| crystal | symmetry | system | functional | result | expt. |
|---|---|---|---|---|---|
| rock-salt RbBr | Fm-3m | (110) surface, 4.8 Å film | PBE+D3 | electron affinity χ 1.62 eV | - |
| calcium antimonide (CaSb2) | P21/m | - | GGA-PBEsol | D(E) averaged from about 0.4 eV below to about 0.4 eV above EF 0.295 states/eV per atom | - |
| BiSbSe3 | Cm | - | PET-OMAD-S+D3(BJ) (machine-learned potential) | cell volume per atom 25.7 A^3/atom | - |
| intermetallic PtMg2 | Fm-3m | - | GGA-PBE | a-axis length 6.278 angstrom | - |
| δ-AuSn | P63/mmc | (10-10) surface, 15.0 Å film | GGA-PBEsol | mean distance to the closest neighbouring atom 2.791 angstrom; film thickness (nucleus to nucleus) 13.40 angstrom; minimum nearest-neighbour distance 2.750 angstrom | - |
| ordered Ta0.5Nb0.5C(11-20) surface | P-6m2 | thickness t = 7.6 Å | PET-OMat-S (machine-learned potential) | specific surface energy 2.27 J/m^2 | - |
| indium telluride (InTe) | C2/m | - | GGA-PBEsol | cell volume per atom 30.2 A^3/atom | InTe (Fm-3m): volume = 29.22 Å³/atom (diffraction) |
| intermetallic FeCoPd(1 1 0) surface | I4mm | thickness t = 7.8 Å | GGA-PBEsol | D(E) averaged from about 0.2 eV below to about 0.2 eV above EF 1.091 states/eV per atom; spin polarization around the Fermi energy -71.98 %; largest on-site spin moment 2.927 Bohr magnetons | - |
| trirutile MgSb2O6 | - | N substitutional on O (N(O)) (site 1 of 2), substitution level 1/24 | AM05 | M_tot per cell 1 Bohr magnetons; largest on-site spin moment 0.571 Bohr magnetons | - |
| ilmenite-type CdSnO3(0001) surface | - | thickness t = 5.0 Å | GGA-PBEsol | mean distance to the closest neighbouring atom 2.076 angstrom; film thickness (nucleus to nucleus) 3.134 angstrom; minimum nearest-neighbour distance 2.070 angstrom | - |
| In6Se5S | Cm | 2D sheet, layer count 1 | PBE+D3(BJ) | calculated minimum vertical band gap 1.742 eV | - |
| Hf5NbC6 | P-3m1 | W substituting for Nb, 1 in 4 | r2SCAN+D3(BJ) | D(E) averaged from about 0.4 eV below to about 0.4 eV above EF 0.190 states/eV per atom | - |